Calculated properties

crystal & symmetry & case & functional & formation enthalpy [eV/atom] & observed \\
\hline
vanadium(II) phosphate & C2/m, no. 12 & - & r2SCAN+U & -2.45 & - \\
Sr₃Nb₂CS₄ & C2/c, no. 15 & - & DFT-r2SCAN & -1.78 & - \\
GeTeSe₄ & Cmcm, no. 63 & - & r2SCAN+rVV10 & 0.01 & - \\
Sr₃Sc₂O₆ & Cmce, no. 64 & - & DFT-HSE06 & -3.19 & - \\
Bi₂NiSiS₆ & P2₁/c, no. 14 & - & r2SCAN+rVV10 & -0.43 & - \\
Fe₇Al₈ & P4/mmm, no. 123 & - & DFT-PBEsol & -0.31 & - \\
Li₂AgSiO₄ & C2/c, no. 15 & - & DFT-r2SCAN & -2.06 & - \\
CrBi₃As & P1̄, no. 2 & - & r2SCAN+rVV10 & -0.09 & - \\
Cs2NiO3 & Pbcm & - & DFT-r2SCAN & -1.27 & - \\
GdBeC₂ & P4₂/mbc, no. 135 & - & DFT-r2SCAN & -0.18 & - \\
NiAgZnBi₂ & P1, no. 1 & - & r2SCAN+rVV10 & -0.05 & - \\
MgNi₂Pd₉Te₂ & P4/mmm, no. 123 & - & DFT-r2SCAN & -0.27 & - \\
copper oxysulfate & C2/m, no. 12 & - & r2SCAN+U & -1.19 & formation enthalpy -917 kJ/mol (powder, 298.15 K, HCl solution calorimetry) \\
La₂Ni₂Se₅ & Cmc2₁, no. 36 & - & r2SCAN+rVV10 & -1.39 & - \\
BiHg₃Se₃SBr & P6₃mc, no. 186 & - & r2SCAN+rVV10 & -0.33 & - \\
PdZrF₈ & P1̄, no. 2 & - & r2SCAN+rVV10 & -2.72 & - \\
HgCdO₂ & P2₁/c, no. 14 & - & r2SCAN+rVV10 & -0.83 & - \\
ScAsS & Cmcm, no. 63 & - & DFT-r2SCAN & -1.44 & - \\
AgSc(TeO₃)₂ & P3̄m1, no. 164 & - & DFT-r2SCAN & -1.58 & - \\
K₂Se₂O₇ & C2/c, no. 15 & - & DFT-HSE06 & -1.12 & - \\
In₉B & P3̄m1, no. 164 & - & DFT-r2SCAN & 0.04 & - \\
CaAuInO4 & C2/c & - & DFT-r2SCAN & -1.56 & - \\
vanadium pentoxide & P2₁/m, no. 11 & NSP calculation & r2SCAN+U+rVV10 & -2.24 & V2O5 (Pmmn): formation enthalpy -1552.4 kJ/mol \\
molybdenum trioxide & Im3̄, no. 204 & NSP calculation & r2SCAN+U & -1.80 & MoO3 (orthorhombic, Pnma): formation enthalpy -745 kJ/mol (298 K) \\
magnesium tin nitride & R3̄m, no. 166 & - & r2SCAN+rVV10 & -0.52 & - \\
La₂Co₃Ru & R3̄m, no. 166 & NSP calculation & DFT-r2SCAN & 0.12 & - \\
C15 LaNi2 & Fd-3m & - & DFT-r2SCAN & -0.25 & LaNi2 (phase not stated): formation enthalpy -59.9 kJ/mol \\
Y₃Co₆Al₂ & Im3̄m, no. 229 & - & DFT-r2SCAN & -0.25 & - \\
Na2InBi & Fm-3m & - & r2SCAN+rVV10 & -0.31 & - \\
Cu(OH)Br & P4₁2₁2, no. 92 & - & r2SCAN+rVV10 & -0.74 & - \\
WFe₂Be & Fm3̄m, no. 225 & - & DFT-r2SCAN & 0.11 & - \\
Sr₂InAlO₅ & P2₁/c, no. 14 & - & DFT-r2SCAN & -2.83 & - \\